At the DFT (PBE) level, cadmium tellurite (space group No. 62) shows a volume per atom of 14.9 A^3/atom.

According to r²SCAN+rVV10, KLi2TaS4 (space group No. 40) has a volume per atom of 25.9 A^3/atom.

At the r²SCAN+rVV10 level, vanadium(III) oxybromide (space group No. 166) shows a volume per atom of 15.9 A^3/atom. Measurements on VOBr (Pmmn) find a volume of 17.92 Å³/atom (diffraction).

According to DFT (r2SCAN), Mn5F12 (space group P-1) has a volume per atom of 13.2 A^3/atom.

At the r²SCAN+U+rVV10 level, molybdenum tetrachloride (space group No. 2) shows a volume per atom of 24.6 A^3/atom.

At the r²SCAN+rVV10 level, CsCuCd2Te3 (space group P2221) shows a volume per atom of 34.3 A^3/atom.

According to DFT (r2SCAN), GdBi2O4Br (space group P4/mmm) has a volume per atom of 17.7 A^3/atom. Measurements on it find a volume of 17.40 Å³/atom (diffraction).

According to optB86b-vdW, Hg4Se3S (space group No. 6) has a volume per atom of 26.7 A^3/atom.

According to DFT (r2SCAN), SiBPO6 (space group No. 19) has a volume per atom of 11.3 A^3/atom.

At the DFT (r2SCAN) level, magnesium nitride chloride (space group No. 194) shows a volume per atom of 13.9 A^3/atom.

At the DFT (r2SCAN) level, ScRu2Pd2Al3 (space group P-4m2) shows a volume per atom of 14.3 A^3/atom.

At the HSEsol level, K2CuSb (space group No. 63) shows a volume per atom of 31.8 A^3/atom.

At the hybrid DFT (HSE06) level, Lu2GaAlO6 (space group No. 73) shows a volume per atom of 11.6 A^3/atom.

According to r²SCAN+rVV10, TaMoTe4 (space group No. 51) has a volume per atom of 26.2 A^3/atom.

According to r²SCAN+rVV10, Na2ZnCl4 (space group Pnma) has a volume per atom of 24.3 A^3/atom.

At the vdW-DF-cx level, monoclinic potassium chlorate (space group No. 11) shows a volume per atom of 17.5 A^3/atom. As measured, it has a volume of 17.05 Å³/atom (diffraction).

According to DFT (PBE), Y2OsIr3B4 (space group No. 5) has a volume per atom of 14.8 A^3/atom.

At the r²SCAN+U level, Li2Fe(SO4)2 (space group P-3) shows a volume per atom of 11.6 A^3/atom.

At the DFT (PBE) level, LiMnPtSn (space group No. 216) shows a volume per atom of 16.1 A^3/atom.

At the DFT (r2SCAN) level, sodium manganese dioxide (space group No. 15) shows a volume per atom of 10.5 A^3/atom. When NaMnO2 (C2/m) is measured, the volume is 10.70 Å³/atom (diffraction).

According to r²SCAN+rVV10, MgAl2H8 (space group P1) has a volume per atom of 9.9 A^3/atom.

According to r²SCAN+rVV10, TlBaI3 (space group No. 63) has a volume per atom of 45.8 A^3/atom.

According to DFT (PBE), KLiTe (space group No. 194) has a volume per atom of 31.9 A^3/atom. Experiment gives KLiTe (P4/nmm) a volume of 30.12 Å³/atom (diffraction).

At the DFT (r2SCAN) level, Cu3MoO6 (space group No. 1) shows a volume per atom of 10.9 A^3/atom.